Computed values

With BLYP, we obtain for LaBiGa2O6 (space group R3) a lowest zone-center optical phonon frequency (negative if imaginary) of 104.0 cm^-1.

Calculations on InGaAl3N5 (space group R3m) (-1% biaxial strain in the (0001) plane) with GGA-PBE yield a calculated lowest direct band-gap energy E_dir of 1.143 eV.

Calculations on TaSi5Ge6 (space group C2) with GGA-PBE yield an average volume per atom of 23 Å3/atom.

With GGA-PBEsol, we obtain for Sr2ZrSnO6 (space group P4/mmm) a formation energy of -2.9 eV/atom.

With GGA-PBEsol, we obtain for TiS (titanium monosulfide) (space group P63/mmc) an average volume per atom of 14 Å3/atom. Experimentally, TiS (P63/mmc) has a volume of 15.18 Å³/atom (diffraction).

Calculations on RuCo5 (space group C2/m) (-3% biaxial strain in the (100) plane) with PET-OMat-S (machine-learned potential) yield an average volume per atom of 11 Å3/atom.

With AM05, we obtain for Ge2Bi2Te5 (space group Cm) (remark: doubtful: it includes the strain energy of another functional's geometry) a formation energy of -0.1 eV/atom. Experimentally, Ge2Bi2Te5 (P-3m1) has a formation enthalpy of -0.2418 eV/atom (powder, 298 K, EMF of concentration cells).

Calculations on Pd (palladium) (space group Fm-3m) with GFN1-xTB (tight binding) yield an average volume per atom of 16 Å3/atom. Experiment gives it a volume of 14.71 Å³/atom (diffraction).